Computed values

Within optB88-vdW, YCI (C2/m, no. 12) is found to have a V/N of 24.7 Å³ per atom. As measured, YCI (C2/m) has a volume of 24.03 Å³/atom (diffraction).
Fluorine replacing oxygen (F_O) (next to 2 Ta) in TaNbO5 (Pm, no. 6) (on 1 of 20 sublattice sites) was studied in DFT-r2SCAN, where its energy of substitution equals -0.63 eV.
Within DFT-PBEsol, wurtzite ZnO (10-10) (P63mc, no. 186) (film thickness 11.2 Å) is found to have a surface energy σ of 1.00 J/m^2.
ordered K0.8Na0.2Cl (100) (C2/m, no. 12) (film thickness 12.8 Å) was studied in DFT-PBE, where its computed lowest direct band-gap energy E_dir equals 3.720 eV.
CsLiAu2S2 (C2/m, no. 12) was studied in PET-OMat-S (machine-learned potential), where its V/N equals 32.6 Å³ per atom.
Within DFT-r2SCAN, a neutral tungsten vacancy (V_W) in WMo2C3 (P-6m2, no. 187) (periodic cell with 24 atoms) is found to have an average DOS within approximately ±0.4 eV of the Fermi level of 0.274 states/eV per atom.
Within r2SCAN+rVV10, a sheet of TiSnSe4 (P2/m) (2 layers) is found to have an average DOS within approximately ±0.2 eV of the Fermi level of 0.194 states/eV per atom.
Within PET-OMAD-S (machine-learned potential), MoN (10-10) (P63/mmc, no. 194) (film thickness 9.8 Å) is found to have a surface energy σ of 1.81 J/m^2.
Within DFT-PBEsol, titanium replacing niobium (Ti_Nb) in a sheet of NbSe2Br2 (on 1 of 6 sublattice sites) is found to have a lattice parameter a of 6.582 Å, a unit cell dimension b of 11.65 Å, a vertical distance between the top and bottom atoms of 4.356 Å, a ⟨dNN⟩ (dopant site, 9-fold coordination) of 2.700 Å and an areal strain based on area per atom of 0.298 %.
wurtzite BN (11-20) (film thickness 7.7 Å) was studied in DFT-PBE, where its VBM depth below vacuum equals 6.63 eV.
Within DFT-PBE, CoNiGeSi (100) (P21, no. 4) (film thickness 4.6 Å) is found to have a mean nearest-neighbor separation of 2.360 Å, a slab thickness d between the centres of the outermost atoms of 3.142 Å and a shortest interatomic distance of 2.302 Å.
The (11-20) surface of CuZnSe2 (R3m) (3.9 Å film) was studied in DFT-PBEsol, where its workfunction equals 5.76 eV.